Cd3HgS4 (P-43m) | HSE06 hybrid DFT | calculated smallest valence-to-conduction band gap at the same k-point 1.644 eV
PdKCsGe2 (#187), under biaxial strain of +2% in the (10-10) plane, other dimensions fixed | SCAN | calculated smallest valence-to-conduction band gap at the same k-point 0.556 eV
CaBiAsO$_{6}$ (P312, no. 149), -1% biaxial strain in the (11-20) plane | HSE06 hybrid DFT | calculated smallest valence-to-conduction band gap at the same k-point 3.457 eV
PoGa$_{2}$S$_{4}$ (I4/m, no. 87), +1.2% biaxial strain in the (001) plane | RS-DDH | calculated smallest valence-to-conduction band gap at the same k-point 2.952 eV
Sc5InYN7 (R3m) | HISS | calculated smallest valence-to-conduction band gap at the same k-point 2.785 eV
Al$_{4}$NP$_{2}$As (Cm, no. 8) | TPSSh | calculated smallest valence-to-conduction band gap at the same k-point 1.053 eV
Al$_{4}$P$_{2}$AsSb (Pmm2, no. 25), at 0.5 GPa | PBE0-1/3 | calculated smallest valence-to-conduction band gap at the same k-point 2.461 eV
CsRbSn$_{2}$O$_{3}$ (R-3m, no. 166), at 4.5 GPa | r2SCAN-L | calculated smallest valence-to-conduction band gap at the same k-point 0.913 eV
HgMg$_{4}$STe$_{4}$ (R3m, no. 160) | HSE06 hybrid DFT | calculated smallest valence-to-conduction band gap at the same k-point 1.405 eV | hole effective mass (harmonic mean over directions) 0.286 m_e
LuLi$_{2}$GaS$_{4}$ (I-4, no. 82) | MVS | calculated smallest valence-to-conduction band gap at the same k-point 4.098 eV
SnHfSi$_{2}$O$_{8}$ (C2/m, no. 12) | HSE06 hybrid DFT | calculated smallest valence-to-conduction band gap at the same k-point 4.764 eV
ilmenite cadmium metastannate, +1.2% biaxial strain in the (10-10) plane | RS-DDH | calculated smallest valence-to-conduction band gap at the same k-point 3.290 eV [lab value: unstrained CdSnO3 (ilmenite, R-3): band gap 3.07 eV]
Ca$_{2}$MgTe$_{3}$ (P-3m1, no. 164) | DFT-LDA | calculated smallest valence-to-conduction band gap at the same k-point 2.175 eV
ordered AlP$_{0.8}$As$_{0.2}$ (I-4m2, no. 119), -3.6% uniaxial strain along [100] | ωB97X (remark: doubtful: the k-mesh, or the interpolation on it, may be too coarse) | calculated smallest valence-to-conduction band gap at the same k-point 7.702 eV
Ga4P3Sb (I-42m) | HSE06 hybrid DFT | calculated smallest valence-to-conduction band gap at the same k-point 1.622 eV
Mg4SeTe3 (R3m), on the lattice of Mg4STe3 | HSE06 hybrid DFT | calculated smallest valence-to-conduction band gap at the same k-point 2.899 eV
Te$_{2}$As$_{2}$S (R-3m, no. 166) | HSE06+D3 | calculated smallest valence-to-conduction band gap at the same k-point 1.058 eV
LiCd$_{2}$AlSe$_{4}$ (I-4, no. 82) | DD-r2SCANH | calculated smallest valence-to-conduction band gap at the same k-point 3.228 eV
ordered Cd$_{0.25}$Hg$_{0.75}$S (R3m, no. 160), at 0.5 GPa | r2SCAN+D3(BJ) (remark: doubtful: the gap is so narrow that the bands may be crossed or inverted) | calculated smallest valence-to-conduction band gap at the same k-point 0.118 eV
ordered Mg$_{0.25}$Cd$_{0.75}$Te (P3m1, no. 156) | RS-DDH | calculated smallest valence-to-conduction band gap at the same k-point 1.913 eV
TiPtS$_{2}$Se$_{2}$ (C2/m, no. 12), on the lattice of SnPtS2Se2 | r2SCAN meta-GGA | calculated smallest valence-to-conduction band gap at the same k-point 0.500 eV
scheelite-type CaMoO4 (I41/a), +1% biaxial strain in the (001) plane | HSE06 hybrid DFT | calculated smallest valence-to-conduction band gap at the same k-point 4.889 eV [lab value: unstrained CaMoO4 (I41/a): band gap 3.87 eV (powder, optical band gap)]
Ge2STeSe2 (Cm), in the Si2STeSe2 lattice | rVV10 (remark: doubtful: the gap is so narrow that the bands may be crossed or inverted) | calculated smallest valence-to-conduction band gap at the same k-point 0.195 eV
MgTe (P3m1) | GW (G0W0@PBE) | calculated smallest valence-to-conduction band gap at the same k-point 3.622 eV [lab value: MgTe (F-43m): band gap 3.6 eV]
Cd$_{4}$HgSe$_{2}$Te$_{3}$ (R3m, no. 160) | HSE06 hybrid DFT | calculated smallest valence-to-conduction band gap at the same k-point 0.721 eV
SrMg2S3 (P-3m1), on the lattice of CaMg2S3 | DD-PBE0 | calculated smallest valence-to-conduction band gap at the same k-point 4.276 eV
Cs$_{3}$TaS$_{2}$Se$_{2}$ (Fmm2, no. 42), -2% biaxial strain in the (001) plane | HSE06 hybrid DFT | calculated smallest valence-to-conduction band gap at the same k-point 3.434 eV | energy relative to the unstrained structure 3.438 meV atom⁻¹ | average in-plane stress (tensile positive) -0.717 GPa
GeSi$_{2}$ (C2/m, no. 12) | evGW0@r2SCAN | calculated smallest valence-to-conduction band gap at the same k-point 1.571 eV
PtCs2Cl6 (#225) | HSE06 hybrid DFT | calculated smallest valence-to-conduction band gap at the same k-point 3.599 eV [lab value: optical gap 2.16 eV (powder)]
In$_{4}$AlP$_{4}$As (Imm2, no. 44), +1.5% biaxial strain in the (010) plane | HSE06 hybrid DFT | calculated smallest valence-to-conduction band gap at the same k-point 1.389 eV | energy relative to the unstrained structure 4.913 meV atom⁻¹ | average in-plane stress (tensile positive) 2.067 GPa
Rb$_{2}$AuAs (Cmcm, no. 63), on the lattice of Cs2AuAs | DFT (PBEsol) | calculated smallest valence-to-conduction band gap at the same k-point 0.843 eV
dolomite-type BaB$_{2}$SnO$_{6}$ | DFT (PBEsol) | calculated smallest valence-to-conduction band gap at the same k-point 4.141 eV